Simulation summary

Formula	Space group	System	lab value	Method	Remark	Electron band mass [m_0]
monoclinic antimony pentoxide	P21/c, #14	-	-	PBEsol	-	0.20
rhombohedral SrMgOS	R3m, #160	at a pressure of 16 GPa	-	PBE	-	0.48
orthorhombic ordered PbS0.5Se0.5	Amm2, #38	-	-	rev-vdW-DF2	-	0.14
Zn2STe	R3m	-0.8% biaxial strain in the (0001) plane	-	PBE+D3	doubtful: the gap is so narrow that the bands may be inverted	0.10
ScPb2NbO6	Amm2	-	-	r2SCAN	doubtful	0.98
hexagonal CaHgSnSe3	P-6, #174	lattice parameters set to CaHgGeSe3 values	-	PBE	doubtful: the gap is so narrow that the bands may be inverted	2.12
K2GeAs2	Ibam	+3% biaxial strain in the (001) plane	-	WC	doubtful	1.03
cubic K2TlScBr6	Fm-3m, #225	at a pressure of 4 GPa	-	PBE	-	0.96
cubic strontium titanate	-	-1% axial strain in the [110] direction	SrTiO3 (Pm-3m): electron mass 1.5 mₑ (a cyclotron mass, at a low temperature, by quantum oscillations, on electron-doped single crystals)	r²SCAN+rVV10	-	0.59
monoclinic ordered Ga0.125Al0.875As0.5Sb0.5	Cm, #8	ε_biax = +1.5% in the (100) plane	-	PBEsol	-	0.10
hexagonal Al2NP	P-6m2, #187	-	-	rVV10	-	0.16
TiSi2O6	C2	+1% biaxial strain in the (100) plane	-	r2SCAN	doubtful	5.99
orthorhombic sodium germanate	Cmc21, #36	at a pressure of 5 GPa	-	r2SCAN	-	0.44
BiInSb4Te9	-	sheet, +1.6% biaxial strain in its plane	-	PBEsol	doubtful	0.53
trigonal ordered Ga0.75Al0.25N	P3m1, #156	-	-	PBEsol	-	0.20
ZrSiC2	P63mc	+1.2% biaxial strain in the (0001) plane	-	PBE	-	0.50
monoclinic ordered In0.75Al0.25N	Pm, #6	ε_biax = -1.5% in the (100) plane	-	optB88-vdW	-	0.08
trigonal TiSi2C3	P3m1, #156	+2% axial strain in the [0001] direction	-	PBE	doubtful: the k-points may have missed a band edge, or a crossing of bands	1.10
rhombohedral MgB2ZrO6	R-3, #148	ε_biax = -0.75% in the (0001) plane	-	PBE	doubtful	2.94
calcite-type scandium borate	-	-	-	revPBE	-	1.64
rhombohedral SrAl2TiO6	R32, #155	at a pressure of 5 GPa	-	PBEsol	doubtful	2.74
orthorhombic ordered Zr0.5Ti0.5O2	Pmn21, #31	+4.5% [100]/[010] shear strain	-	PBEsol	-	0.93
AgCuCl2	P-4m2	-	-	vdW-DF-cx	doubtful: it relaxed to a cell whose proportions differ from the given one's by over 8%	0.27
orthorhombic Ge2N2O	Imm2, #44	-	-	PBE	-	0.33